Calculated properties

Crystal & Space group & System & observed & Method & Remark & Result \\
\hline
Cd2ZnTe3 & Cmc2_1 & - & - & DFT-PBEsol & - & effective mass of electrons 0.07 mₑ \\
CuInTe2 & P4/mmm & - & CuInTe2 (I-42d): volume 29.33 Å³/atom (diffraction) & DFT-PBEsol & - & volume per atom 24.5 Å^3/atom \\
CoNiAs2 & P-3m1 & -2.4% uniaxial strain along [11-20] & - & vdW-DF2 & - & lowest Γ-point phonon frequency excluding acoustic modes (imaginary reported as negative) 77.56 cm^-1 \\
YScInN3 & P-3m1 & P-3m1 order with 33% unlike pairs & - & DFT-PBEsol & - & ΔEf -1.24 eV per atom \\
InGaAsN & I2_12_12_1 & - & - & SevenNet-l3i5 (machine-learned potential) & without LO-TO splitting & top zone-centre optical mode 400 cm^-1 \\
AlGa2P2As & Imm2 & - & - & PET-OMAD-S (machine-learned potential) & - & bulk modulus B0 74 GPa \\
Sr2MnPtO6 & P4/mmm & - & - & LAK & - & magnetic moment 0.31 μ_B/atom \\
ordered CsCdCl1.5I1.5 & P-4m2 & - & - & DFT-PBE & - & hole conductivity effective mass (directional harmonic mean) 0.618 mₑ \\
As & Cmce & - & volume 22.43 Å³/atom (diffraction) & vdW-DF-cx & - & volume per atom 23.4 Å^3/atom \\
NaCl-type silver chloride & - & +1.6% biaxial strain in the (111) plane & - & MACE-MPA-0 (machine-learned potential) & - & lowest Γ-point phonon frequency excluding acoustic modes (imaginary reported as negative) 78.00 cm^-1 \\
ZrSiC2 & P6_3mc & +2.4% biaxial strain in the (0001) plane & - & TPSS & - & effective mass of electrons 0.51 mₑ \\
Fe3GaC & Pm-3m & spins ferromagnetic & - & DFT-PBEsol & - & volume per atom 10.3 Å^3/atom \\
ordered WReSe0.5Te3.5 & P3m1 & - & - & LAK & doubtful: it includes the strain energy of another functional's geometry & ΔEf 0.11 eV per atom \\
ordered Hf0.5Ti0.5Mo0.5W0.5O4 & Pmmm & +1% biaxial strain in the (100) plane & - & DFT-PBE & - & lattice parameter a 2.983 angstrom; unit cell dimension b 6.817 angstrom; cell length c 6.985 angstrom; theoretical density 7.414 g/cm³; average distance from each atom to its closest neighbor 2.023 angstrom; min. Mo–1NN distance 2.059 angstrom \\
NiCuAl2 & P4/mmm & +1% uniaxial strain along [001] & - & DFT-PBEsol & - & lowest Γ-point phonon frequency excluding acoustic modes (imaginary reported as negative) 150.5 cm^-1 \\
silica (SiO2) & Ima2 & at 16 GPa & SiO2 (P3221) at ambient pressure: volume 12.55 Å³/atom (diffraction) & non-SCC DFTB (tight binding) & - & volume per atom 10.4 Å^3/atom \\